Computed values

formula; symmetry; case; method; volume [Å³/atom]; lab value
NiAs-type SnCu; P63/mmc; +2.25% uniaxial strain along [0001]; PBEsol; 18.5; unstrained SnCu (P63/mmc): volume = 19.33 Å³/atom (diffraction)